| formula | symmetry | system | method | volume [Å³/atom] | measured |
|---|---|---|---|---|---|
| Rb3MnH5 | I4/mcm | - | r2SCAN+rVV10 | 20 | - |
| cubic K2SiF6 | Fm-3m | - | r2SCAN0 | 14 | volume = 14.99 Å³/atom (diffraction) |
| rubidium(I) oxide (Rb2O) | P-3m1 | - | r2SCAN+rVV10 | 28 | Rb2O (Fm-3m): volume = 25.52 Å³/atom (diffraction) |
| ordered Hg0.8Cd0.2O | C2 | - | r2SCAN+rVV10 | 16 | - |
| AgPd2Br5 | Fdd2 | non-spin-polarized | r2SCAN+rVV10 | 27 | - |
| Cs2LiInCl6 | R-3m | - | r2SCAN+rVV10 | 27 | volume = 28.02 Å³/atom (diffraction) |
| BaHo2NiO5 | Immm | - | HSE06 hybrid DFT | 13 | volume = 13.66 Å³/atom (diffraction) |
| Ni5Al3Si2 | P4/mmm | - | GGA-PBE | 12 | - |
| Ca6Sn2As | P-62m | - | r2SCAN meta-GGA | 30 | - |
| ZrTi2O | Cmmm | - | r2SCAN meta-GGA | 15 | - |
| Ba2IBrF2 | Pmma | - | HSEsol | 26 | - |
| Y2Cu2O5 | P21212 | - | r2SCAN meta-GGA | 13 | Y2Cu2O5 (Pna21): volume = 13.14 Å³/atom (diffraction) |
| SrMgAg2 | Fm-3m | - | GGA-PBE | 25 | - |
| cupric telluride (CuTe) | P21/c | - | r2SCAN+rVV10 | 23 | CuTe (Pmmn): volume = 21.37 Å³/atom (diffraction) |
| LuRe2OsSi2 | Amm2 | - | r2SCAN meta-GGA | 16 | - |
| Cs2TlSrBr5 | P21/m | - | r2SCAN meta-GGA | 40 | - |
| LuInF6 | R-3 | - | r2SCAN+U | 17 | - |
| iron trichloride (FeCl3) | Imm2 | - | HSE06+D3 | 27 | FeCl3 (R-3): volume = 23.12 Å³/atom (diffraction) |
| La3Ni | Pnma | - | r2SCAN meta-GGA | 30 | - |
| ordered In0.5Ga0.5Se | R3m | - | r2SCAN+rVV10 | 27 | - |
| molybdenum diphosphide (MoP2) | C2/m | - | r2SCAN meta-GGA | 15 | - |
| LiAgSnF6 | Pc | - | r2SCAN meta-GGA | 14 | - |
| Cs3PaO4 | Pmmm | - | r2SCAN meta-GGA | 24 | - |
| Li2BaW2O8 | P-3 | - | r2SCAN meta-GGA | 17 | - |